DFT results

hybrid DFT (HSE06) run on RuAl2 in I4/mmm, -0.75% biaxial strain in the (100) plane finished: volume = 13.5 Å³/atom
DFT (r2SCAN) run on CoIr3 in Imm2, no. 44, magnetic ordering: 120° spiral finished: net moment = 0.00 μB/atom
r2SCAN+rVV10 run on In3MgCo4 in P4/mmm, no. 123 finished: volume = 14.2 Å³/atom
DFT-LDA run on CoZrGe in P63/mmc, no. 194 finished: density of states within about 0.2 eV of the Fermi level = 0.866 states/eV per atom
DFT-LDA run on V4C2SnPb in P-6m2, no. 187 (remark: doubtful: it includes the strain energy of another functional's geometry) finished: energy of formation = -0.33 eV/atom
AM05 run on Ca5MgTe5S in Cm finished: hole mass (harmonic mean over directions) = 0.388 m_e
MACE-MPA-0 (machine-learned potential) run on In6Ag2AuPd in P2, no. 3 finished: energy of formation = -0.09 eV/atom
MACE-MPA-0 (machine-learned potential) run on Ni12V2Si7 in P-3, no. 147 (remark: without LO-TO splitting) finished: top optical phonon = 401 cm-1
SOGGA run on L21 AlCu2Ti finished: energy of formation = -0.32 eV/atom
B1WC run on CuLiSO4 in I-4, no. 82 finished: volume = 12.0 Å³/atom
DFT (r2SCAN) run on Pt2CoAl4 in P4/mmm finished: volume = 14.9 Å³/atom
vdW-DF2 run on ZrTi5 in Amm2, no. 38 finished: density of states within about 0.2 eV of the Fermi level = 1.283 states/eV per atom
DFT-LDA run on HgBe3S4 in P-43m, no. 215 finished: bulk modulus = 91 GPa
hybrid DFT (HSE06) run on Hf2PbSrO6 in Imm2, no. 44 finished: calculated band gap = 4.66 eV
HISS run on DyCuPb in P4222 finished: calculated band gap = 0.00 eV
r2SCAN+D3(BJ) run on C11H15CuCl2N2O2 in P1, no. 1 finished: volume = 9.6 Å³/atom
DFT (r2SCAN) run on Ag2ScCaGe2 in P-3m1, no. 164 finished: density = 6.003 g/cm³, mean distance to the nearest neighbour = 2.757 Å, lattice constant a = 4.456 Å, lattice constant c = 7.176 Å, mean distance from the Ag site to its 3 nearest neighbours = 2.574 Å
PET-OMat-S (machine-learned potential) run on Sn3Pd2U in P6/mmm, no. 191 (remark: not the ground state; without LO-TO splitting) finished: top optical phonon = 228 cm-1
DFT (r2SCAN) run on NbTa2ZrHfC5 in Imm2, no. 44, +3% equibiaxial strain in (001) finished: volume = 12.3 Å³/atom
DFT (PBEsol) run on Ba3CaSn2O9 in P-3m1 finished: volume = 15.1 Å³/atom
DFT (r2SCAN) run on AuCr3 in Cmmm, no. 65 (remark: not the ground state; doubtful) finished: density = 11.24 g/cm³, mean distance to the nearest neighbour = 2.436 Å, lattice constant a = 2.980 Å, lattice constant b = 4.214 Å, lattice constant c = 8.305 Å, mean distance from the Au site to its 14 nearest neighbours = 2.831 Å
r2SCAN50 run on HfPbS3 in Pm-3m, no. 221 finished: volume = 23.5 Å³/atom; vs experiment: HfPbS3 (Pnma): volume = 23.40 Å³/atom (diffraction)
r2SCAN+rVV10 run on FeCuBr2I2 in P1, no. 1, +2% equibiaxial strain in (001) finished: volume = 31.9 Å³/atom
DFT (PBEsol) run on PdNiPt8La2 in P-6m2, no. 187 finished: volume = 17.8 Å³/atom